compound	symmetry	system	method	result	expt.
TiGaSi	Cmcm	-	PET-OMAD-S (machine-learned potential)	wavenumber of the lowest-lying optical phonon at the Brillouin zone centre (negative if imaginary) 108.2 cm⁻¹	-
LaCuPb	P63mc	-	DFT-PBEsol	mean atomic volume 24.4 A^3/atom	-
ZrVP	P-62m	on the lattice of ZrMoP	PBEsol+DMFT	largest persistent d-electron local moment in the paramagnet 0.726 μ_B; largest instantaneous d-shell magnetic moment 2.004 μ_B; quasiparticle mass renormalization 1.599	-
Zn4SnGeO8	F-43m	-	DFT-PBEsol	incompressibility 173 GPa	-
Li2CdSnS4	I-42m	biaxially strained by -3% in the (001) plane	RS-DDH	calculated direct band gap 3.530 eV	unstrained Li2CdSnS4 (Pmn21): band gap 3.26 eV (powder, diffuse reflectance)
AgMgBO3	P-1	-	DFT-r2SCAN	mean atomic volume 11.0 A^3/atom	-
Al2PAs	R3m	biaxially strained by +1.5% in the (0001) plane	DFT-r2SCAN	lattice constant a 4.000 angstrom; lattice parameter c 19.17 angstrom; ρ_calc 2.998 g cm⁻³; mean NN distance 2.405 angstrom; shortest P–X distance (X in the first shell) 2.373 angstrom; first-shell P bond distance (max.) 2.422 angstrom	-
SrCaSe4	P2/c	-	HSEsol	S-wave velocity of the polycrystalline material 1.904 km/s; Debye temperature from elastic constants 210.1 K	-
RbLiI2	Immm	-	DFT-PBEsol	directional harmonic mean hole mass ⟨1/m_h*⟩⁻¹ 0.868 m₀; ω_max(Γ) of the simulation cell 330.1 cm⁻¹	-
MgZn2WN4	I-42m	-	PET-MAD-S 1.6 (machine-learned potential)	c44 91.57 GPa; Poisson's ratio (Hill) 0.294; longitudinal sound velocity v_l (polycrystalline) 5.934 km/s; S-wave velocity of the polycrystalline material 3.205 km/s; Debye temperature from elastic constants 461.0 K	-
RbTlCuAuI4	C2	-	DFT-r2SCAN	mean atomic volume 39.9 A^3/atom	-
CdHgZn2Te4	Amm2	-	MVS	calculated direct band gap 1.998 eV	-
SrCo2O3	Cmmm	-	DFT-r2SCAN	electronic density of states near the Fermi level (within about 0.2 eV) 0.410 states/eV per atom; spin polarisation of the electronic states near the Fermi level -47.79 %	-
GeSi10C	P3m1	biaxially strained by -3% in the (0001) plane	DFT (LDA)	energy relative to the unstrained structure 23.57 meV atom⁻¹; average of the two in-plane principal stresses (tension taken as positive) -7.213 GPa	-
Zr4CN3	Pmmm	-	optB88-vdW	electronic density of states near the Fermi level (within about 0.2 eV) 0.328 states/eV per atom	-
CsCuCdS2	Cmme	-	DD-r2SCANH	calculated band-gap energy 3.90 eV	-